{"compound": "niobium beryllium aluminum carbide Nb₁₄BeAl₆C₇", "space_group": "P6₃/m", "method": "PBEsol", "volume [Å3/atom]": 14.2}
{"compound": "lithium beryllium oxide Li₆Be₂O₅", "space_group": "P1̄", "method": "r2SCAN", "volume [Å3/atom]": 8.3}
{"compound": "As1 Cs1 Hf1 Se1", "space_group": "P2₁/m", "method": "r2SCAN", "volume [Å3/atom]": 28.9}
{"compound": "chalcopyrite BeSiAs2", "space_group": "I-42d", "method": "r2SCAN", "volume [Å3/atom]": 19.0}
{"compound": "hafnium zirconium nitride Hf₁₂ZrN₇", "space_group": "R3̄", "method": "r2SCAN", "volume [Å3/atom]": 15.1}
{"compound": "intermetallic KMgBi", "space_group": "P6₃/mmc", "method": "r2SCAN", "volume [Å3/atom]": 36.6}
{"compound": "As7 Nd8 O32 Si1", "space_group": "I222", "method": "r2SCAN", "volume [Å3/atom]": 14.2}
{"compound": "B3 Ba4 Li1 N6", "space_group": "Im3̄m", "method": "r2SCAN+rVV10", "volume [Å3/atom]": 17.1}
{"compound": "iron oxide FeO", "space_group": "Immm", "method": "r2SCAN+U", "volume [Å3/atom]": 10.2, "expt.": "FeO (R-3m): volume = 10.05 Å³/atom (10 K, diffraction)"}
{"compound": "B2 S1 Se1", "space_group": "P3m1", "method": "optB86b-vdW", "volume [Å3/atom]": 15.2}
{"compound": "zinc blende CaTe", "method": "r2SCAN", "volume [Å3/atom]": 44.4, "expt.": "CaTe (Fm-3m): volume = 31.93 Å³/atom (diffraction)"}
{"compound": "Ag23Au(BO4)(AsO4)7", "space_group": "P1", "method": "r2SCAN", "volume [Å3/atom]": 14.1}
{"compound": "mercury zinc beryllium telluride HgZn₆BeTe₈", "space_group": "P4̄2m", "method": "r2SCAN+rVV10", "volume [Å3/atom]": 28.1}
{"compound": "rutile (TiO₂)", "method": "r2SCAN+U", "volume [Å3/atom]": 10.4, "expt.": "volume = 10.38 Å³/atom (diffraction)"}
{"compound": "trigonal Mg₃Sb₂", "system": "spin-restricted", "method": "r2SCAN+rVV10", "volume [Å3/atom]": 25.9, "expt.": "Mg3Sb2 (P-3m1): volume = 26.18 Å³/atom (diffraction)"}
{"compound": "calcium oxide CaO", "method": "HSE06", "volume [Å3/atom]": 13.8, "expt.": "volume = 13.91 Å³/atom (diffraction)"}
{"compound": "SrAl4O6", "space_group": "P-31c", "method": "r2SCAN", "volume [Å3/atom]": 11.7}
{"compound": "Na₂₁Sr₂O(CN₂)₁₁(NH₂)", "space_group": "P1", "method": "r2SCAN+rVV10", "volume [Å3/atom]": 12.9}
{"compound": "Sm3AlS6", "space_group": "Cmc21", "method": "r2SCAN", "volume [Å3/atom]": 24.0}
{"compound": "intermetallic Hf₂Zr₄Fe₉Co₃", "space_group": "P3̄m1", "method": "r2SCAN", "volume [Å3/atom]": 14.6}
{"compound": "Cs3(H2S)3(SeH)2Br", "space_group": "Cm", "method": "HSE06", "volume [Å3/atom]": 28.9}
{"compound": "Ce3 Eu1 Gd1 Rb7 S12", "space_group": "P2", "method": "r2SCAN+rVV10", "volume [Å3/atom]": 29.2}
{"compound": "YCo", "space_group": "Pnma", "method": "r2SCAN", "volume [Å3/atom]": 21.0}
{"compound": "TlGaThSe4", "space_group": "P4/nbm", "method": "r2SCAN", "volume [Å3/atom]": 28.3}